First-principles data

r2SCAN gives Ca5MgSn3 (space group Imm2, no. 44) a V/N of 34 Å³ per atom.
r2SCAN+rVV10 gives LaIrSe2S (space group Pnma, no. 62) a V/N of 21 Å³ per atom.
r2SCAN+U gives SrCaMn2O6 (space group I-42m, no. 121) a V/N of 11 Å³ per atom.
r2SCAN gives Rb2FeO4 (space group Pnma, no. 62) a V/N of 18 Å³ per atom.
r2SCAN gives Na2CdSe2 (space group Cc, no. 9) a V/N of 26 Å³ per atom.
r2SCAN+U gives LiVO(PO4) (space group P-1) a V/N of 11 Å³ per atom.
r2SCAN gives ScNi2Al3 (space group P4/mmm) a V/N of 14 Å³ per atom.
PBE predicts that ZnCrO4 (space group Cmcm, no. 63) has a V/N of 13 Å³ per atom.
PBE gives LuZrAs (space group P4/nmm, no. 129) a V/N of 22 Å³ per atom.
PBE predicts that Be5Ge3Si2N10 (space group Pm, no. 6) has a V/N of 9 Å³ per atom.
r2SCAN+U predicts that LiFeO(AsO4) (space group P2/c, no. 13) has a V/N of 12 Å³ per atom.
r2SCAN+rVV10 predicts that Pd2ZrO6 (space group P-31m, no. 162) has a V/N of 11 Å³ per atom.
r2SCAN+U gives CrTaO4 (space group Cmmm, no. 65) a V/N of 11 Å³ per atom.
r2SCAN predicts that LuAuBe (space group P6_3/mmc, no. 194) has a V/N of 18 Å³ per atom.
r2SCAN predicts that Gd6CoTe2 (space group P-62m) has a V/N of 27 Å³ per atom.
HSE06 predicts that K2PtF6 (space group P-3m1) has a V/N of 15 Å³ per atom. In the lab, it shows a volume of 14.81 Å³/atom (diffraction).